Compound	Symmetry	Case	measured	Method	Remark	Result
GaAl₄P₅	I4̄, tetragonal	-	-	PET-OMAD-S+D3(BJ) (machine-learned potential)	-	G_H 43.04 GPa; aggregate Young's modulus Y (VRH) 110.8 GPa; elastic constant C11 135.1 GPa; elastic constant C12 57.82 GPa; elastic constant C13 67.97 GPa; elastic constant C33 125.0 GPa
YInGa₂N₄	P3m1, trigonal	-	-	mBEEF	-	electron effective mass 0.15 m_e
CaSn₂Sb	P4/mmm, tetragonal	biaxially strained by -1.5% in the (001) plane	-	DFT-LDA	without LO-TO splitting	highest Γ-point phonon frequency 193 1/cm
ditantalum silicide	I4/mcm, tetragonal	biaxially strained by -1.5% in the (001) plane	-	DFT (r2SCAN)	without LO-TO splitting	highest Γ-point phonon frequency 439 1/cm
HP3-silicon disulfide	-	biaxially strained by +1.6% in the (110) plane	-	SOGGA11	-	strain energy per atom 1.670 meV/atom; mean biaxial stress (tension positive) 0.798 GPa
TiRh₂	P2/m, monoclinic	-	-	DFT (PBEsol)	-	calculated band-gap energy 0.00 eV
CuSn₂Sb	R3̄m, rhombohedral	-	-	DFT (PBEsol)	-	average DOS within approximately ±0.2 eV of the Fermi level 0.480 states/eV per atom; average Fermi velocity 9.407 10⁵ m/s; direction-averaged Drude plasma frequency 8.385 eV; c-axis Drude plasma frequency 9.405 eV; direction-averaged ρλ 8.156 10⁻¹⁶ Ω m²; in-plane ρ_0 × λ (⊥ c) 9.224 10⁻¹⁶ Ω m²
NiTi	P21/m	-2% uniaxial strain along [100]	NiTi (P21/m): a = 2.904, b = 4.121, c = 4.649 Å (powder, X-ray diffraction, on the paper's own axes); unstrained NiTi (low-temperature phase, P21/m): density 6.45 g/cm³ (Nitinol, near-equiatomic)	DFT (PBEsol)	-	lattice parameter a 2.827 angstrom; cell length b 4.006 angstrom; unit cell dimension c 4.888 angstrom; density 6.707 g/cm^3; average nearest-neighbour interatomic distance 2.509 angstrom; shortest center-to-vertex distance in the Ni coordination polyhedron 2.509 angstrom